DFT results

crystal & space group & case & method & computed band gap [eV] & experimental value \\
\hline
Ir6Al5Si & Cmmm & on the lattice of Co6Al5Si & r2SCAN & 0.00 & - \\
monoclinic Ca2LaYAl4Si4 & C2/m & - & HSE06 & 0.00 & - \\
tetragonal Cs2VCl5Br & I4mm & - & PBEsol & 0.00 & - \\
tetragonal Ir3Au5 & P4/mmm & - & WC & 0.00 & - \\
trigonal ordered Ti0.8Zr0.2Se2 & P-3m1 & +2.25% shear strain between [1-100] and [11-20] & TM & 0.00 & - \\
cubic Cs2TlRhF6 & Fm-3m & - & PBEsol & 1.76 & - \\
cubic CN & F-43m & - & vdW-DF-cx & 0.00 & - \\
monoclinic Cr2TiVN4 & Cm & - & PBEsol+DMFT & 0.00 & - \\
tetragonal LiCd2GaS4 & I-4 & +4.5% biaxial strain in the (001) plane, other dimensions held & HSE06 & 2.63 & - \\
rhombohedral Ga4Al3As7 & R3 & at 6 GPa & PBEsol & 1.21 & - \\
tetragonal CO2 & P42/mnm & at 2 GPa & HSE06+D3 & 8.42 & - \\
BiO2 & C2/c & - & r²SCAN+rVV10 & 1.54 & optical gap = 2.0 eV (at an unstated temperature) \\
tetragonal AuHg2AlSe4 & I-42m & - & HSE06 & 0.37 & - \\
monoclinic VF4 & P21/c & spins ferromagnetic & TASK & 0.94 & - \\
orthorhombic C6H11NO2 & Pna21 & at 6 GPa & HSE06+D3 & 6.39 & - \\
Cs2BiSbO4 & C2 & - & PBEsol & 2.26 & - \\